Band gap: calculated and measured

CsMgCl3 (P63/mmc). Calculations give 5.42 eV with DFT (PBE), 8.58 eV with GW (G0W0@r2SCAN) and 4.90 eV with DFT-LDA. Measurements give 8.5 eV.

NH6PO4 (I-42d). Calculations give 7.42 eV with hybrid DFT (HSE06), 6.22 eV with DFT (r2SCAN) and 6.21 eV with r2SCAN+rVV10. Experiment gives 6.8 eV (optical gap, approximate one-photon absorption edge).

hauerite (MnS2) (Pa-3). Calculations give 0.00 eV with DFT-LDA, 3.07 eV with PBE0 and 2.21 eV with hybrid DFT (HSE06). Measurements give 2.0 eV (approximate value quoted from Zhou et al.).

CsCl-type LuAu. Calculations give 0.00 eV with DFT (PBEsol), 0.00 eV with DFT (PBE) and 0.00 eV with DFT-LDA. Measurements give 0 eV (CsCl type, a metal, no gap).

olivine-type Cd2GeO4 (Pnma). Calculations give 1.10 eV with DFT (PBEsol), 1.10 eV with DFT (PBE) and 3.54 eV with PBE0. Experiment gives 3.15 eV (powder, photoelectrolysis spectra).

LBO (LiB3O5). Calculations give 7.16 eV with DFT (r2SCAN), 6.38 eV with DFT (PBE) and 8.35 eV with hybrid DFT (HSE06). In the lab it is 7.78 eV (298 K, direct) and 8.0 eV (optical gap, single crystal, absorption edge at 155 nm).

A15 Mo3Ge (Pm-3n). Calculations give 0.00 eV with DFT (PBEsol), 0.00 eV with hybrid DFT (HSE06) and 0.00 eV with DFT-LDA. In the lab it is 0 eV (A15, a metal, no gap).

Ce3Pt3Sb4 (I-43d). Calculations give 0.80 eV with hybrid DFT (HSE06), 0.36 eV with r2SCAN+rVV10 and 0.35 eV with DFT (r2SCAN). Measurements give 0.08 eV.